Computed values

## AgAuSn [F-43m]
PBEsol results
volume: 21.8 Å³/atom

## As3In5S3 [Pmm2], +1.2% biaxial strain in the (010) plane
HSE06 results
volume: 29.3 Å³/atom

## In2Mg2S3Te2 [P-3m1]
HSE06+D3 results
volume: 26.1 Å³/atom

## AgGaSe2 [P42/m]
r²SCAN results
volume: 31.1 Å³/atom
expt.: AgGaSe2 (I-42d): volume = 24.26 Å³/atom (diffraction)

## MgNdNi2P2 [P-3m1]
HSE06 results
volume: 15.3 Å³/atom

## Al2Mn7O6 [C2/m]
HSE06 results
volume: 13.5 Å³/atom

## Co5Au [Cmmm]
MACE-MPA-0 (machine-learned potential) results
volume: 12.2 Å³/atom

## CNb2Si [P63/mmc]
PET-OMAD-S (machine-learned potential) results
volume: 13.7 Å³/atom

## C14H10N4O4 [P-1]
r2SCAN+D3(BJ) results
volume: 10.1 Å³/atom
expt.: volume = 10.53 Å³/atom (298 K, diffraction)

## Mo2S6Ti [Cm], +1% biaxial strain in the (100) plane
rev-vdW-DF2 results
volume: 18.1 Å³/atom

## Al6TaW2 [C222]
PBEsol results
volume: 15.6 Å³/atom

## Cu4PtNi [Pm]
MACE-MPA-0 (machine-learned potential) results
volume: 12.5 Å³/atom

## Ti4SnS10 [C2/m], +1.2% biaxial strain in the (001) plane
r2SCAN+D3(BJ) results
volume: 20.4 Å³/atom

## Ba3O9W2 [R-3m], at 6 GPa
MACE-MPA-0+D3(BJ) (machine-learned potential) results
volume: 13.8 Å³/atom
expt.: Ba3O9W2 (R-3c) at ambient pressure: volume = 14.77 Å³/atom (diffraction)

## Ag, +1.5% biaxial strain in the (110) plane
MS-B86bl results
volume: 17.5 Å³/atom
expt.: unstrained Ag (Fm-3m): volume = 17.06 Å³/atom (diffraction)

## AuBa2Ir [R3m]
PET-OMat-S (machine-learned potential) results
volume: 40.2 Å³/atom

## Mo6Al7 [R-3m], -1% uniaxial strain along [0001]
r²SCAN results
volume: 14.7 Å³/atom

## ClCs2F5NaSb [I4mm]
PET-OMat-S+D3(BJ) (machine-learned potential) results
volume: 21.3 Å³/atom

## InGa5P2As4 [P3m1]
r²SCAN results
volume: 22.8 Å³/atom

## Fr2LiNaSe2 [P-4m2], -3% uniaxial strain along [100]
PBEsol results
volume: 31.2 Å³/atom

## InLu2Pt2 [P4/mbm]
SevenNet-0 (machine-learned potential) results
volume: 21.3 Å³/atom

## MgPbSnTe3 [P3m1]
PBEsol results
volume: 30.2 Å³/atom

## Mg2O4Pd [Cmmm]
HSE06 results
volume: 10.8 Å³/atom

## Al3B2N4P [I-4m2]
r²SCAN results
volume: 9.8 Å³/atom

## TiZr15 [Pm-3m]
r²SCAN results
volume: 22.7 Å³/atom

## Cu2S4SnZn [I-42m], +2.25% uniaxial strain along [110]
BEEF-vdW results
volume: 21.1 Å³/atom
expt.: unstrained Cu2S4SnZn (I-4): volume = 20.02 Å³/atom (293 K, diffraction)

## Bi2OSeSr5 [P4/mmm]
PBEsol results
volume: 31.3 Å³/atom

## scheelite-type PbWO4 [I41/a], +1% uniaxial strain along [001]
HSE06 results
volume: 15.3 Å³/atom
expt.: unstrained PbWO4 (I41/a): volume = 14.89 Å³/atom (diffraction)

## AsC2SeY4 [P2/m]
r²SCAN results
volume: 20.2 Å³/atom

## BiInSn [Pnma], +1% biaxial strain in the (010) plane
MACE-MPA-0 (machine-learned potential) results
volume: 30.4 Å³/atom

## Al2Dy6O [Fm-3m]
PBEsol results
volume: 23.4 Å³/atom

## Ag3BiSe4 [P-43m]
LDA results
volume: 26.3 Å³/atom